DFT results

With r2SCAN meta-GGA, we obtain for Li$_6$UO$_6$ [#166] (+2% strain applied along the [1$\bar{1}$00] axis) a lattice constant a of 8.476 Å, a lattice constant c of 7.332 Å, a density of 4.163 g/cm³, a mean distance to the nearest neighbour of 1.953 Å, a shortest distance from U to its first shell of neighbours of 2.092 Å and a longest distance from U to its first shell of neighbours of 2.102 Å. Experiment gives unstrained Li6UO6 (R-3m) a = 8.338, c = 7.352 Å (diffraction).